DFT results

[PBEsol] HfZrNb₂O₈ in Pmm2, neutral vacant O site (Va_O) (site 4 of 6), calculated in a cell of 24 atoms: DOS within ~0.4 eV of E_F = 0.331 states/eV per atom
[PBE] ordered GaP₀.₂₅As₀.₇₅ in I-42m, neutral vacant P site (Va_P), calculated in a cell of 32 atoms: average nearest-neighbor outward relaxation at the defect site = -0.117 Å, maximum host-atom displacement Δr_max = 0.449 Å
[PBEsol+U] WTiIr₂O₈ in Immm, (010) slab, t_film = 9.7 Å (remark: doubtful: it includes the strain energy of another functional's geometry): E_surf = 1.62 J/m2
[PBE] AlGa5Se3S3, sheet: average two-dimensional elastic modulus E_2D = 70.73 N/m
[LDA] rock-salt CsF in Fm-3m, neutral F vacancy, 32-atom cell, F-rich (remark: doubtful: it includes the strain energy of another functional's geometry): formation energy E_f = 6.39 eV
[PBE] Si3C in R3m, (11-20) surface, 3.4 Å film: average nearest-neighbor distance = 1.915 Å, slab thickness between the outermost nuclei = 2.735 Å, shortest interatomic distance = 1.772 Å
[PBE+D3(BJ)] As2Te3 in C2/m, sheet, 1 layer: average electron effective mass = 0.10 m0
[r2SCAN] TiSnSe₄ in P-3m1, substitutional Nb on the Ti site (Nb_Ti), +1% (0001) epitaxial strain, dopant fraction 1/4 (remark: doubtful: it includes the strain energy of another functional's geometry): ΔE_sub = 1.11 eV
[LDA] ordered Hf₀.₂₅Zr₀.₇₅O₂ in I-42m, neutral Cu in an interstitial position (Cuᵢ), calculated in a cell of 24 atoms: cell spin magnetic moment = 0.932 Bohr magnetons, largest local spin magnetic moment μ_spin = 0.121 Bohr magnetons
[PBE] SnSi₂O₆ in C2/c: cell volume per atom = 12.6 Å³ per atom
[PBE] TaSiC₂ in R3m: a-axis lattice constant = 3.212 Å, cell length c = 16.70 Å, ρ = 7.783 g/cm3, average nearest-neighbor distance = 1.969 Å, shortest interatomic distance = 1.930 Å
[PBE] LaNi₂P₂ in I4/mmm: a-axis lattice constant = 4.010 Å, cell length c = 9.683 Å; vs experimental value: a = 4.007, c = 9.632 Å (295 K, X-ray diffraction)
[LDA] ZrTiSi2 in Pmn21: formation energy = -0.91 eV/atom
[PBEsol] LiGeTaO₅ in Pnma (remark: doubtful: it includes the strain energy of another functional's geometry): formation energy = -2.37 eV/atom
[LDA] ordered InSe₀.₅S₀.₅ in C2/m, 2D sheet, 1 layer thick: cleavage energy = 0.49 J/m2
[PBEsol] MgZnTe2 in P3m1, (11-20) surface, 6.6 Å film: average nearest-neighbor distance = 2.633 Å, slab thickness between the outermost nuclei = 4.900 Å, shortest interatomic distance = 2.564 Å
[vdW-DF-cx] cobalt aluminide (CoAl) in R-3m, (11-20) slab, t_film = 9.4 Å (remark: doubtful: it includes the strain energy of another functional's geometry): E_surf = 2.22 J/m2
[HSE06] GeSb₂Se₂Te₂, 2D sheet: calculated max. energy gap near E_F = 0.659 eV, calculated gap between the highest occupied and lowest unoccupied levels = 0.659 eV
[r2SCAN] zinc oxide (ZnO) in F-43m, substitutional N on the O site (N_O), with 3.7% nitrogen: cell spin magnetic moment = 1 Bohr magnetons, largest local spin magnetic moment μ_spin = 0.305 Bohr magnetons
[MACE-MPA-0 (machine-learned potential)] NiPdGe₂ in Pmn2₁: formation energy = -0.34 eV/atom
[LDA (VWN)] NaCl-type indium arsenide, (001) slab, t_film = 17.3 Å: DOS within ~0.2 eV of E_F = 0.617 states/eV per atom
[PET-MAD-S 1.6 (machine-learned potential)] ZnSnAsSb in R3m: elastic constant C44 = 19.86 GPa
[PBE] NbRu₂Al in P4/mmm: elastic constant C13 = 141.7 GPa, elastic constant C33 = 397.3 GPa, elastic constant C44 = 99.54 GPa, Poisson's ratio (Voigt–Reuss–Hill average) = 0.286, polycrystalline longitudinal sound velocity = 6.387 km/s, transverse sound velocity v_t of the polycrystalline aggregate = 3.494 km/s
[LDA] GeSb₂SeTe₃ in R3m (remark: doubtful: the gap is so narrow that the bands may be inverted): direction-averaged hole mass m_h (harmonic mean) = 0.092 m0
[r2SCAN] Mg2CdZnO4 in P3m1: average electron effective mass = 0.29 m0
[PBEsol] MoSSe, neutral Se-on-S antisite (Se_S) in a sheet, calculated in a cell of 36 atoms (remark: doubtful): ionization potential = 5.34 eV
[LDA] Ca₂Si₂As₃Br₃ in Cm, (010) slab, t_film = 8.2 Å (remark: doubtful: it includes the strain energy of another functional's geometry): E_surf = 0.27 J/m2
[PBE+D4] Ga₄TeSeS₂ in P3m1, neutral H in an interstitial position (Hᵢ), 32-atom cell, μ_i = μ_i(pure element) (remark: doubtful: it includes the strain energy of another functional's geometry): formation energy E_f = 1.72 eV
[PBE] ordered ZnS₀.₈Se₀.₂ in I-4, substitutional Al on the Zn site (Al_Zn) (next to 4 S), on 1 of 15 sublattice sites: ΔE_sub = 0.97 eV
[PBE] WGeSi in Cmcm, (001) slab, t_film = 6.9 Å: E_surf = 1.88 J/m2
[PBEsol] RuRh2CoAl4 in P4mm, (110) surface, 6.2 Å film: workfunction = 4.85 eV
[rSCAN] fluorite-type nickel disilicide, substitutional Zn on the Ni site (Zn_Ni), with 25% zinc: DOS within ~0.4 eV of E_F = 0.389 states/eV per atom